Measurements on unstrained LaAlO3 (cubic, Pm-3m) find a = 3.792 Å (cubic cell). Measurements on unstrained LaAlO3 (perovskite, R-3c) find a density of 6.532 g/cm³ (from unit-cell volume). Calculations on cubic LaAlO3 [Pm-3m] (+0.8% uniaxial strain along [111]) with DFT-r2SCAN yield a length of lattice vector a of 3.790 angstrom, a mass per unit volume of 6.523 g/cm³, a mean NN distance of 2.050 angstrom, a shortest Al–X distance (X in the first shell) of 1.895 angstrom, a maximum distance from Al to its first-shell neighbors of 1.895 angstrom and an average strain perpendicular to the loading direction of -0.146 %. With PET-OMAD-S (machine-learned potential), we obtain for TiW3C2N2 [P3m1] (+0.8% uniaxial strain along [1-100]) an elastic strain energy of 0.986 meV per atom and a uniaxial normal stress (compression negative) of 3.905 GPa. As measured, unstrained HfB2 (P6/mmm) has a volume of 9.90 Å³/atom (diffraction). Calculations on hexagonal HfB2 (-1.6% uniaxial strain along [0001]) with DFT (LDA) yield an average volume per atom of 9 Å³ per atom. With DFT (LDA), we obtain for Zn2SSe [No. 156] an average volume per atom of 20 Å³ per atom. Calculations on the magnesium zinc oxide Mg2ZnO3 [No. 139] (+1.6% uniaxial strain along [100], other dimensions held) with SevenNet-0 (machine-learned potential) yield a lowest zone-center optical phonon frequency (negative if imaginary) of 147.5 cm^-1. Calculations on YbScSi2 [Amm2] with MACE-MPA-0 (machine-learned potential) yield a polycrystalline shear modulus in the Voigt-Reuss-Hill approximation of 49.62 GPa, an aggregate Young's modulus Y (VRH) of 121.4 GPa, a Poisson's ratio (Voigt–Reuss–Hill average) of 0.223, a longitudinal sound velocity vl (polycrystalline) of 4.978 km s⁻¹, a transverse elastic wave velocity in the polycrystal of 2.971 km s⁻¹ and a Debye characteristic temperature from elastic data of 359.2 K. With DFT (LDA), we obtain for SiGa [No. 194] a density of states within about 0.2 eV of the Fermi energy of 0.420 states/eV per atom, a Fermi velocity averaged over the Fermi surface of 12.07 10⁵ m/s and an energy relative to the I-4m2 phase of 82.16 meV per atom. Calculations on Sc2AlN3 [Immm] with DFT-r2SCAN yield a Debye characteristic temperature from elastic data of 936.5 K. Calculations on the silver tantalum phosphide AgTaP2 [No. 166] (at 10 GPa) with DFT-PBE (remark: doubtful: the k-mesh, or the interpolation on it, may be too coarse) yield a density of states within about 0.2 eV of the Fermi energy of 0.337 states/eV per atom. Calculations on Rb12IClBr10 [C2/m] with DFT-r2SCAN yield an effective mass of electrons of 0.33 m₀. With PET-OMat-S (machine-learned potential), we obtain for Pb4SSe3 [No. 123] (-3% uniaxial strain along [001]) a lowest zone-center optical phonon frequency (negative if imaginary) of -40.55 cm^-1. With DFT-HSE06, we obtain for a sheet of AsSbS3 a calculated VBM–CBM gap of 1.3 eV. With PBE+D4, we obtain for the gallium aluminum arsenide Ga5AlAs6 [No. 146] (remark: doubtful: it includes the strain energy of another functional's geometry) a formation energy of -0.3 eV per atom. With DFT-PBE, we obtain for Co3Al2GeO8 [Imm2] (-2.25% uniaxial strain along [100]) (remark: doubtful) a density of states within about 0.4 eV of the Fermi energy of 0.386 states/eV per atom and a spin polarization P close to the Fermi level of 4.44 %. With DFT-PBEsol, we obtain for rutile-type NiF2 (+1.6% biaxial strain in the (001) plane, other dimensions held) an effective mass of electrons of 2.15 m₀. Experimentally, unstrained GeO2 (P42/mnm) has a volume of 9.21 Å³/atom (diffraction). Calculations on GeO2 [Pccn] (+1.5% biaxial strain in the (001) plane) with DFT-PBEsol yield an average volume per atom of 16 Å³ per atom.